With GGA-PBEsol, we obtain for VMoC₂ (vanadium molybdenum carbide) (space group No. 166) an electronic DOS in a window of about ±0.2 eV centered on the Fermi energy of 0.545 states/eV per atom and a Fermi velocity averaged over the Fermi surface of 5.299 10⁵ m/s.

Calculations on MnHgSe₂ (manganese mercury selenide) (space group No. 160) with MACE-MPA-0 (machine-learned potential) (remark: not the ground state) yield a formation energy from the elements of -0.3 eV atom⁻¹.

Calculations on β-Si₃N₄ (space group No. 176) (+2.4% strain applied along the [11̄00] axis) with GGA-PBE yield a lowest zone-centre optic mode frequency (negative when imaginary) of 177.1 cm⁻¹, an average high-frequency dielectric constant of 4.297 and a directionally averaged long-wavelength refractive index of 2.073. Experimentally, unstrained Si3N4 (P63/m) has an electronic permittivity of 4. Experimentally, unstrained Si3N4 (β, P63/m) has a refractive index of 2.05 (at 589 nm, in the basal plane).

With r2SCAN meta-GGA, we obtain for NaLaHf₂O₆ (sodium lanthanum hafnium oxide) (space group No. 225) a calculated Eg (direct) of 3.276 eV.